{"compound": "Sn2S3Se", "space_group": "Pm", "system": "nanosheet, 2-layer", "method": "HSE06@PBE", "remark": "doubtful", "IP [eV]": 6.9}
{"compound": "V2NbHfO8", "space_group": "Pmmm", "method": "PET-OMat-S (machine-learned potential)", "remark": "doubtful: the cell and its end members may not have kept one structure", "energy of mixing ΔE_mix (reference states: HfV3O8 and HfNb3O8, both in space group Pmmm) [meV/atom]": -67.44}
{"compound": "SrCaO2", "space_group": "P-6m2", "method": "PBEsol", "E_form [eV atom⁻¹]": -2.8}
{"compound": "BiSbTe3", "space_group": "R3m", "system": "sheet, 2 layers", "method": "PBEsol+D3(BJ)", "remark": "doubtful", "IP [eV]": 4.9}
{"compound": "CdS", "space_group": "P-3m1", "method": "PBE", "cell length a [angstrom]": 3.874, "length of lattice vector c [angstrom]": 6.459}
{"compound": "CrCuS2", "space_group": "R3m", "system": "(11-20) surface plane, 6.9 Å thick film", "method": "LDA", "calculated E_g [eV]": 0.0, "experiment": "CrCuS2 (R3m): band gap = 0.83 eV (nanostructure, UV-vis-NIR absorption)"}
{"compound": "Zr5CN4", "space_group": "C2/m", "system": "(100) surface plane, 18.7 Å thick film", "method": "r2SCAN", "calculated E_g [eV]": 0.0}
{"compound": "SnNaN", "space_group": "P6_3mc", "system": "Sb(Sn), 25% Sb-doped", "method": "r2SCAN", "cell length a [angstrom]": 3.320, "length of lattice vector c [angstrom]": 10.90, "mean dopant-site bond length (CN = 3) [angstrom]": 2.253, "change in average atomic volume [%]": -0.454}
{"compound": "Mo3WN4", "space_group": "P-6m2", "system": "B(i) (q = 0), 32-atom simulation cell", "method": "vdW-DF-cx", "D(E) averaged from about 0.4 eV below to about 0.4 eV above E_F [states/eV per atom]": 0.436}
{"compound": "CuLiBr2", "space_group": "Pmn2_1", "system": "(100) surface plane, 4.0 Å thick film", "method": "HSEsol", "IP [eV]": 6.6}
{"compound": "Si9C", "space_group": "R3m", "system": "(11-20) surface plane, 3.7 Å thick film", "method": "r2SCAN", "E_vac − E_CBM [eV]": 4.6}
{"compound": "Ti2ZrPb3O9", "space_group": "Pmm2", "system": "V(O) (q = 0) (site 5 of 6), 30-atom supercell, elemental reference states", "method": "MACE-MPA-0+D3(BJ) (machine-learned potential)", "formation energy E_f [eV]": 5.3}
{"compound": "CsH2AsO4", "space_group": "P2_1/m", "method": "PBEsol", "cell volume per atom [Å³ per atom]": 16, "experiment": "CsH2AsO4 (Fdd2): volume = 15.72 Å³/atom (diffraction)"}
{"compound": "L10 GaTi", "space_group": "P4/mmm", "system": "(110) surface plane, 9.8 Å thick film", "method": "revPBE", "remark": "doubtful: it includes the strain energy of another functional's geometry", "surface energy per unit area [J m-2]": 1.3}
{"compound": "SrBaF4", "space_group": "R-3m", "system": "(11-20) surface plane, 8.6 Å thick film", "method": "HSE06@PBE", "calculated direct band gap [eV]": 7.449}
{"compound": "NbTa", "space_group": "Pm-3m", "system": "(110) surface plane, 13.9 Å thick film", "method": "WC", "remark": "doubtful: it includes the strain energy of another functional's geometry", "surface energy per unit area [J m-2]": 2.4}
{"compound": "Hf2N2O", "space_group": "I4/mmm", "system": "(101) surface plane, 3.7 Å thick film", "method": "r2SCAN", "calculated direct band gap [eV]": 3.799}
{"compound": "Na3SbSe2S2", "space_group": "Fmm2", "method": "AM05", "m_h* (harmonic average over directions) [m0]": 0.838}
{"compound": "MnCo2Ge", "space_group": "Fm-3m", "system": "Ni substituting for Co, 6.25% Ni", "method": "PBE", "cell length a [angstrom]": 5.741, "mean dopant-site bond length (CN = 8) [angstrom]": 2.508, "change in average atomic volume [%]": 0.497}
{"compound": "AlGa4As5", "space_group": "Cm", "method": "MACE-MPA-0 (machine-learned potential)", "lowest optical phonon frequency at Γ (imaginary shown as negative) [cm⁻¹]": 71.10}
{"compound": "Cu2ZnGeTe4", "space_group": "I-4", "system": "Al substituting for Zn, 1 in 5", "method": "PBEsol", "remark": "doubtful", "substitution energy [eV]": 0.1}
{"compound": "GeSi3O8", "space_group": "C2/m", "system": "neutral Si vacancy (site 2 of 2), 36-atom cell, from the pure elements", "method": "MACE-MPA-0+D3(BJ) (machine-learned potential)", "formation energy E_f [eV]": 13.9}
{"compound": "In2PSb", "space_group": "R3m", "system": "(11-20) surface plane, 6.7 Å thick film", "method": "revPBE+D3(BJ)", "IP [eV]": 4.8}
{"compound": "Zr2CN", "space_group": "P4/mmm", "system": "N(C) (q = 0), 32-atom simulation cell", "method": "r2SCAN", "D(E) averaged from about 0.4 eV below to about 0.4 eV above E_F [states/eV per atom]": 0.252}